DFT results

Within mBEEF, GeCu2O4 [C2/c] is found to have a magnetic moment per atom of 0.0 μ_B/atom. Within r2SCAN+rVV10+SOC, K2Pt3Te4 [Fmmm, orthorhombic] (remark: doubtful: it relaxed to a cell whose proportions differ from the given one's by over 8%) is found to have a formation energy per atom of -0.6 eV/atom. β-Sn [I41/amd, tetragonal] (-2% biaxial strain in the (110) plane) was studied in GFN1-xTB (tight binding), where its volume per atom equals 22 Å³ per atom. Measurements on unstrained Sn (I41/amd) find a volume of 27.05 Å³/atom (diffraction). In2AlAs2Bi [Cm, monoclinic] was studied in r²SCAN, where its frequency of the lowest Γ-point optical mode (negative values denote imaginary frequencies) equals 36.73 cm-1, its average lattice thermal conductivity at 300 K equals 7.573 W/m-K and its average lattice thermal conductivity of the isotopically pure crystal at 300 K equals 7.577 W/m-K. Zr2Pt2GaSb [I-42d] (+1.6% uniaxial strain along [110]) was studied in r²SCAN, where its total energy per atom referenced to zero strain equals 2.899 meV per atom and its uniaxial stress σ (positive in tension) equals 2.810 GPa. HgZn3STe3 [P3m1, trigonal] (+1.6% biaxial strain in the (10-10) plane) was studied in GGA-PBEsol, where its frequency of the lowest Γ-point optical mode (negative values denote imaginary frequencies) equals 23.10 cm-1. Within PET-OMAD-S (machine-learned potential), Ag2In2SeTe3 [C2, monoclinic] is found to have a Voigt–Reuss–Hill shear modulus of 13.81 GPa, an E_Hill of 37.44 GPa, a Poisson's ratio (Voigt–Reuss–Hill average) of 0.355, an aggregate compressional wave velocity VP of 3.214 km/s, a transverse acoustic velocity vT in polycrystalline form of 1.522 km/s and a ΘD (elastic) of 161.3 K. AsPO2F6 [P-1] was studied in HSE06+D3(BJ), where its volume per atom equals 13 Å³ per atom. MgZn3Si4As8 [P1] was studied in rev-vdW-DF2 (remark: doubtful: it includes the strain energy of another functional's geometry), where its formation energy per atom equals -0.2 eV/atom. Within rev-vdW-DF2, PSeCl [R3m, rhombohedral] is found to have a mass per unit volume of 3.615 g/cc, an average nearest-neighbour interatomic distance of 2.550 Å, a lattice constant a of 3.582 Å, a length of lattice vector c of 18.03 Å and a mean distance d_avg of the 6 nearest atoms from the P site of 2.572 Å. Within mTASK, Ni2ZrTiO6 [R3, rhombohedral] is found to have a calculated energy band gap of 2.9 eV. SrPtTeO6 [P312, trigonal] was studied in GGA-PBEsol, where its calculated energy band gap equals 2.3 eV. YInSe2 [R-3m, rhombohedral] was studied in SOGGA, where its frequency of the lowest Γ-point optical mode (negative values denote imaginary frequencies) equals 54.27 cm-1. RuAl [Amm2, orthorhombic] was studied in HSE, where its formation energy per atom equals -0.2 eV/atom. Experimentally, RuAl (Pm-3m) has a formation enthalpy of -120 kJ/mol. Ca6ZrSe8 [Fm-3m] (-0.75% biaxial strain in the (001) plane) was studied in DD-r2SCANH, where its calculated minimum direct energy gap equals 3.129 eV. Ca4NAsTe [Cmcm, orthorhombic] was studied in GGA-PBEsol (remark: doubtful), where its average ε∞ equals 8.323, its average lattice thermal conductivity at 300 K equals 1.939 W/m-K, its average lattice thermal conductivity of the isotopically pure crystal at 300 K equals 1.950 W/m-K and its orientationally averaged refractive index in the long-wavelength limit equals 2.885.